DFT-r2SCAN run on Ca2Ag2SeTeF2 in P4mm, on the lattice of Sr2Ag2SeTeF2 (remark: without LO-TO splitting) finished: highest Γ-point phonon frequency = 263 1/cm
DFT-PBEsol run on HgYAuGa in F-43m, on the lattice of MgYAuGa (remark: without LO-TO splitting) finished: highest Γ-point phonon frequency = 166 1/cm
PET-OMat-S (machine-learned potential) run on Ag₂BaGeSSe₃ in P1, uniaxial strain ∥ [100]: +1% (remark: without LO-TO splitting) finished: highest Γ-point phonon frequency = 338 1/cm
DFT-r2SCAN run on CMgMoNi₂ in P4/mmm (remark: without LO-TO splitting) finished: highest Γ-point phonon frequency = 554 1/cm
DFT-PBEsol run on S₃Se₂TeZn₆ in P1 (remark: without LO-TO splitting) finished: highest Γ-point phonon frequency = 316 1/cm
DFT-HSE06 run on B2 AlRh in Pm3̄m, -3% isotropic strain within the (110) plane (remark: without LO-TO splitting) finished: highest Γ-point phonon frequency = 350 1/cm
rVV10 run on 1T-PdSe2 in P-3m1 (remark: without LO-TO splitting) finished: highest Γ-point phonon frequency = 208 1/cm [observed: PdSe2 (orthorhombic puckered pentagonal layered, Pbca): highest zone-centre phonon 271.5 cm⁻¹ (300 K, Raman)]
DFT-PBEsol run on cristobalite-type AsBO₄, -2.4% isotropic strain within the (110) plane (remark: without LO-TO splitting) finished: highest Γ-point phonon frequency = 942 1/cm
rVV10 run on AlSnTe₃ in P3̄1m (remark: without LO-TO splitting) finished: highest Γ-point phonon frequency = 250 1/cm
DFT-r2SCAN run on PtSeO4 in I-4 (remark: without LO-TO splitting) finished: highest Γ-point phonon frequency = 770 1/cm
DFT-PBEsol run on HfMo₂Nb in Fm3̄m (remark: without LO-TO splitting) finished: highest Γ-point phonon frequency = 223 1/cm
r2SCAN+rVV10 run on PtS₂Se₄Zr₂ in P3m1 (remark: without LO-TO splitting) finished: highest Γ-point phonon frequency = 323 1/cm
DFT-PBEsol run on AlB2-type TaB2 in P6/mmm (remark: without LO-TO splitting) finished: highest Γ-point phonon frequency = 818 1/cm
DFT-HSE06 run on Nb2Fe in P-3m1, on the lattice of Nb2Ru (remark: doubtful; without LO-TO splitting) finished: highest Γ-point phonon frequency = 236 1/cm
DFT-r2SCAN run on Co₃Pt₂ in R3̄m, lattice fixed to that of Pt₂Cu₃ (remark: without LO-TO splitting) finished: highest Γ-point phonon frequency = 259 1/cm
DFT-PBEsol run on AgCu₃Ni in Imm2, -1.5% isotropic strain within the (001) plane (remark: without LO-TO splitting) finished: highest Γ-point phonon frequency = 269 1/cm
DFT-PBEsol run on Pb2Ge3S2Se3 in R3m, at 0.5 GPa (remark: without LO-TO splitting) finished: highest Γ-point phonon frequency = 234 1/cm
PET-MAD-S 1.6 (machine-learned potential) run on Cd2Zn3O5 in Cm, -2.4% uniaxial strain along [100] (remark: without LO-TO splitting) finished: highest Γ-point phonon frequency = 562 1/cm
HSE06+D3 run on CH₄ in I4̄3m, pressurized to 0.5 GPa (remark: without LO-TO splitting) finished: highest Γ-point phonon frequency = 3173 1/cm
DFT-PBEsol run on LaNb₂Ru₃ in P4/mmm, +0.8% isotropic strain within the (100) plane (remark: without LO-TO splitting) finished: highest Γ-point phonon frequency = 254 1/cm
DFT-r2SCAN run on Ni₄PdSc in F4̄3m (remark: without LO-TO splitting) finished: highest Γ-point phonon frequency = 366 1/cm
PET-MAD-S 1.6 (machine-learned potential) run on AgInLaSr in P4mm (remark: without LO-TO splitting) finished: highest Γ-point phonon frequency = 114 1/cm
DFT-r2SCAN run on Ba₂IrO₄ in I4/mmm, +0.5% isotropic strain within the (110) plane (remark: without LO-TO splitting) finished: highest Γ-point phonon frequency = 549 1/cm
DFT-PBEsol run on LiGaSeS in I212121, +0.75% biaxial strain in the (001) plane (remark: without LO-TO splitting) finished: highest Γ-point phonon frequency = 363 1/cm
MACE-MPA-0 (machine-learned potential) run on HfIrRuSi₂ in I4̄m2 (remark: without LO-TO splitting) finished: highest Γ-point phonon frequency = 513 1/cm
DFT-r2SCAN run on MgS in R3m (remark: without LO-TO splitting) finished: highest Γ-point phonon frequency = 380 1/cm [observed: MgS (Fm-3m): highest zone-centre phonon 240 cm⁻¹ (infrared spectroscopy)]
DFT-PBEsol run on LiSbSr in P6̄m2 (remark: without LO-TO splitting) finished: highest Γ-point phonon frequency = 388 1/cm
DFT-HSE06 run on BaIn₂Mg₂Sc in P3̄m1 (remark: without LO-TO splitting) finished: highest Γ-point phonon frequency = 260 1/cm
DFT-HSE06 run on CsKNa₂Te₂ in P4mm, +1.2% isotropic strain within the (110) plane (remark: without LO-TO splitting) finished: highest Γ-point phonon frequency = 175 1/cm
DFT-HSE06 run on Cr₂MnTi in F4̄3m (remark: without LO-TO splitting) finished: highest Γ-point phonon frequency = 343 1/cm
DFT-HSE06 run on Li₂Nb₂SSe₃ in P3m1, uniaxial strain ∥ [112̄0]: +1.5% (remark: without LO-TO splitting) finished: highest Γ-point phonon frequency = 421 1/cm
DFT-PBEsol run on LaSi₂Y in Amm2 (remark: without LO-TO splitting) finished: highest Γ-point phonon frequency = 337 1/cm